DFT results

GFN1-xTB (tight binding) predicts that 3R-MoSSe (R3m, No. 160) (remark: doubtful: it relaxed to a cell whose proportions differ from the given one's by over 8%) has a calculated band gap of 1.04 eV. Experiment gives MoSSe (P3m1) a band gap of 1.96 eV (film, 1 layer, 13 K, scanning tunnelling spectroscopy).
hybrid DFT (HSE06) predicts that BiAsO4 (I-4) has a calculated band gap of 4.58 eV.
DFT (PBE) gives beta-K2Hg3Ge2S8 a calculated band gap of 1.54 eV. As measured, it has a band gap of 2.7 eV.
vdW-DF-cx gives Cd3SnS2Te2 (P4/mmm, No. 123) (P = 2 GPa) a calculated band gap of 0.00 eV.
GW (G0W0@PBE) gives argutite (germanium dioxide) a calculated band gap of 3.63 eV. Experiment gives it a band gap of 4.68 eV (rutile).
DFT-LDA predicts that GeIn2Te4 (R3m, No. 160) has a calculated band gap of 0.00 eV.
DFT (PBE) predicts that Ba3ReH7 (P6_3/mmc, No. 194) (same cell size and shape as Ca3ReH7) (remark: doubtful: so small a gap may close between the k-points) has a calculated band gap of 0.09 eV.
PBEsol+D3(BJ) predicts that RbZn4As3 (P4/mmm, No. 123) (ε_[110] = -0.8%, uniaxial) has a calculated band gap of 0.00 eV. Experiment gives unstrained RbZn4As3 (P4/mmm) a band gap of 0.58 eV (polycrystal, Arrhenius fit of intrinsic resistivity above 595 K).